Q: What does DFT (r2SCAN) give for monazite-type BiPO4 in P21/c?
A: The vibrational free energy at 50 K is 82 meV/atom, the vibrational free energy at 100 K is 80 meV/atom, the vibrational free energy at 200 K is 69 meV/atom, the vibrational free energy at 298 K is 51 meV/atom, the vibrational free energy at 600 K is -36 meV/atom and the vibrational free energy at 1000 K is -203 meV/atom.

Task: estimate the r2SCAN+rVV10 result for Tl2TeS3 in Pnma.
Answer: volume per atom 27.2 Å^3/atom
Measurements on it find a volume of 27.41 Å³/atom (293 K, diffraction).

Q: What does HSE06 + SOC give for conduction electrons in cubic perovskite KCaCl₃?
A: The thermopower S with 1e+18 carriers/cm³ at 300 K is -393 uV/K, the thermopower S with 1e+19 carriers/cm³ at 300 K is -203 uV/K and the thermopower S with 1e+20 carriers/cm³ at 300 K is -63 uV/K.

Task: estimate the r2SCAN + SOC result for orthorhombic Ca₂GeS₃ in Immm.
Answer: σa/τ (undoped, 900 K) 5.7e-05 ×10¹⁸ per Ω m s, undoped electrical conductivity over relaxation time along the b axis at 900 K 0.0018 ×10¹⁸ per Ω m s and undoped electrical conductivity over relaxation time along the c axis at 900 K 1.5e-05 ×10¹⁸ per Ω m s

Task: estimate the r2SCAN + SOC result for holes in AgZnAsO4 in I-4.
Answer: thermopower S with 1e+18 carriers/cm³ at 600 K 806 uV/K, thermopower S with 1e+19 carriers/cm³ at 600 K 607 uV/K, thermopower S with 1e+20 carriers/cm³ at 600 K 409 uV/K and thermopower S with 1e+21 carriers/cm³ at 600 K 211 uV/K

Task: estimate the DFT (r2SCAN) result for tetragonal Zr₂FeNiSb₂ in I-42d (temperature: 600 K).
Answer: lattice thermal conductivity (kL) 8.4 W/m-K, lattice contribution to thermal conductivity in the isotopically pure limit 8.5 W/m-K, lattice thermal conductivity κL for 100 nm grains 6.5 W/m-K, lattice thermal diffusivity 3.9 mm²/s, volumetric heat capacity at constant volume 2.16 MJ/(m³ K) and heat-capacity-weighted anharmonic linewidth-to-frequency ratio in percent 1.1

Q: What does r2SCAN+rVV10 give for tetragonal MgHgSn₂P₄ in I-4 (temperature: 600 K)?
A: The third-order force as a percentage of the second-order force for classical thermal displacements is 25, the Γ_4ph as a percentage of Γ_total for heat-carrying phonons is 36 and the tunnelling contribution as a percentage of thermal conductivity is 6.

Q: What does r2SCAN + SOC give for rhombohedral AlSiS in R-3m (remark: The undoped crystal's own electrons and holes change the coefficient by 10 μV/K or more up to 10¹⁸ per cm³ at 900 K, and the second set's often at heavier doping and lower temperature too. Those values hang on the gap, and on giving electrons and holes the same relaxation time. r2SCAN usually makes a gap too narrow. HSE06 gives these bands a gap of 1.47 eV)?
A: The undoped a-axis Seebeck coefficient at 600 K is 280 uV/K, the undoped a-axis Seebeck coefficient at 900 K is 195 uV/K, the thermopower S (undoped, c direction, 600 K) is -1153 uV/K and the thermopower S (undoped, c direction, 900 K) is -825 uV/K.

Task: estimate the DFT (r2SCAN) result for rhombohedral Sc₆MoO₁₂ in R-3.
Answer: percentage change in lattice constant a for a volume change of 1% 0.35 and linear strain along c (%) per 1% increase in volume 0.30

Q: What does DFT (r2SCAN) give for orthorhombic Sr₃O₂(SO₄) in Cmc2₁?
A: The vibrational free energy at 50 K is 69 meV/atom, the vibrational free energy at 100 K is 65 meV/atom, the vibrational free energy at 200 K is 51 meV/atom, the vibrational free energy at 298 K is 29 meV/atom, the vibrational free energy at 600 K is -73 meV/atom and the vibrational free energy at 1000 K is -263 meV/atom.

Q: What does r2SCAN+rVV10 give for monoclinic Ag₂ZnSnTe₃S in Cm (temperature: 300 K)?
A: The third-order force as a percentage of the second-order force for classical thermal displacements is 24, the Γ_4ph as a percentage of Γ_total for heat-carrying phonons is 28 and the tunnelling contribution as a percentage of thermal conductivity is 10.

Q: What does DFT (r2SCAN) give for PdSe in P42/mbc?
A: The static dielectric constant is 24.5.

Q: What does DFT (r2SCAN) give for monoclinic Dy₂O₂(SO₄) in C2/c?
A: The average second-order on-site IFC of Dy atoms is 225 N/m, the average second-order on-site IFC of S atoms is 1262 N/m and the average second-order on-site IFC of O atoms is 313 N/m.

Q: What does DFT (r2SCAN) give for tetragonal ErBi₂O₄I in P4/mmm (temperature: 300 K)?
A: The frequency at which the normalised accumulated lattice thermal conductivity reaches 50% is 64 cm⁻¹ and the frequency at which the normalised accumulated lattice thermal conductivity reaches 90% is 287 cm⁻¹.

Q: What does r2SCAN+U give for Sr2NiTeO6 in P21/c (at 300 K)?
A: The median mean free path Λ of thermal energy carriers is 11 nm, the median group speed of heat-conducting phonon modes is 2.8 km s⁻¹ and the thermal-conductivity-weighted median phonon lifetime is 3.7 ps.

Task: estimate the DFT (r2SCAN) result for cubic HfNH in F-43m (remark: without LO-TO splitting).
Answer: highest Γ-point phonon frequency 1192 cm⁻¹

Q: What does DFT (r2SCAN) give for orthorhombic Na₂UTeO₇ in Ama2?
A: The maximum e33 over all directions is 0.48 C/m2, the maximum longitudinal piezoelectric coefficient d33* is 4.2 pC/N, the max. shear d coefficient is 6.0 pC/N, the maximum longitudinal g coefficient is 38.1 mV m/N, the (k_t²)_max is 2.0 % and the square of the largest thickness-shear coupling factor k is 1.2 %.

Q: What does r2SCAN and HSE06 give for monoclinic GdY₃O₆ in C2?
A: The stiffness coefficient c11 is 237 GPa, the stiffness coefficient c12 is 112 GPa, the stiffness coefficient c13 is 92.7 GPa, the stiffness coefficient c22 is 219 GPa, the stiffness coefficient c23 is 112 GPa and the stiffness coefficient c33 is 237 GPa.

Q: What does DFT (r2SCAN) give for ilmenite CdTiO₃ in R-3?
A: The Cd root mean square displacement (1D RMSD) at 298 K is 0.080 Å, the Ti root mean square displacement (1D RMSD) at 298 K is 0.069 Å and the O root mean square displacement (1D RMSD) at 298 K is 0.081 Å.

Q: What does r2SCAN+U give for triclinic ZnNiP₂O₇ in P-1?
A: The cv at 298 K is 0.602 J/g·K.

Q: What does r2SCAN+U give for monoclinic Ca₃V₂O₇ in Cm?
A: The NN V–O separation is 1.87 Å and the NN Ca–O separation is 2.29 Å.

Q: What does DFT (r2SCAN) give for cubic Mn₃Pd₂₀P₆ in Fm-3m?
A: The dν/dP of the highest-wavenumber mode is 4.5 cm-1/GPa, the −∂ln ν/∂ln V for the topmost phonon mode is 1.91, the smallest Gruneisen parameter of phonon modes at 50 cm-1 and above is 1.6 and the B0 is 168 GPa.

Q: What does DFT (r2SCAN) give for monoclinic AgScP₂O₇ in C2?
A: The cv at 298 K is 0.559 J/g·K.

Q: What does DFT (r2SCAN) give for monoclinic BaSrMgSi₂O₇ in P2₁ (temperature: 600 K)?
A: The median mean free path Λ of thermal energy carriers is 10 nm, the median group speed of heat-conducting phonon modes is 2.8 km s⁻¹ and the thermal-conductivity-weighted median phonon lifetime is 4.0 ps.

Q: What does r2SCAN + SOC give for conduction electrons in tetragonal Ag₂CuPTe₄ in I-4 (remark: The undoped crystal's own electrons and holes change the coefficient by 10 μV/K or more up to 10¹⁹ per cm³ at 300 K, up to 10²⁰ at 600 K and up to 10²⁰ at 900 K, and the second set's often at heavier doping and lower temperature too. Those values, of which some even have their sign reversed, hang on the overlap, and on giving electrons and holes the same relaxation time. r2SCAN can close a real gap. HSE06 gives these bands a gap of 0.37 eV)?
A: The thermopower S with 1e+18 carriers/cm³ at 300 K is -5 uV/K, the thermopower S with 1e+19 carriers/cm³ at 300 K is -40 uV/K, the thermopower S with 1e+20 carriers/cm³ at 300 K is -79 uV/K and the thermopower S with 1e+21 carriers/cm³ at 300 K is -41 uV/K.

Task: estimate the r2SCAN+rVV10 result for 6R-PbI₂ in R-3m.
Answer: average second-order on-site IFC of Pb atoms 53 N/m and average second-order on-site IFC of I atoms 40 N/m

Q: What does DFT (r2SCAN) give for tetragonal La₂MnAgAs₂O₂ in P-4m2 (temperature: 600 K) (remark: metallic, and in good metals electrons carry most of the heat; the lattice part leaves out scattering by electrons, so may be too high)?
A: The a-axis phonon thermal conductivity κph is 2.1 W/m-K, the κ_lat (b axis) is 2.1 W/m-K and the κL along c is 0.72 W/m-K.

Q: What does HSE06 + SOC give for antiperovskite Ba₃SnO in Pm-3m?
A: The intrinsic carrier concentration ni at T = 300 K is 4e+18 cm⁻³, the intrinsic carrier concentration ni at T = 600 K is 1.7e+19 cm⁻³ and the intrinsic carrier concentration ni at T = 900 K is 3.9e+19 cm⁻³.

Q: What does DFT (r2SCAN) give for orthorhombic InS in Pnnm?
A: The E_hull is 0.0 meV/atom, the cohesion energy is 3.38 eV per atom and the ρ is 4.91 g/cm^3.
In the lab, it shows a density of 5.18 g/cm³.

Task: estimate the DFT (r2SCAN) result for AgS2O7 in P-1.
Answer: volume per atom 15.2 Å^3/atom

Q: What does HSE06 + SOC give for conduction electrons in hexagonal CaCuSb in P6₃/mmc?
A: The maximum power factor per unit relaxation time (PF/τ) at 300 K is 40 ×10¹⁰ W/(m K² s), the maximum power factor per unit relaxation time (PF/τ) at 600 K is 100 ×10¹⁰ W/(m K² s) and the maximum power factor per unit relaxation time (PF/τ) at 900 K is 150 ×10¹⁰ W/(m K² s).

Task: estimate the DFT (r2SCAN) result for cubic LiGaRh₄O₈ in F-43m (temperature: 600 K).
Answer: cutoff frequency for 50% of the phonon heat transport in 100 nm grains 100 cm⁻¹ and cutoff frequency for 90% of the phonon heat transport in 100 nm grains 213 cm⁻¹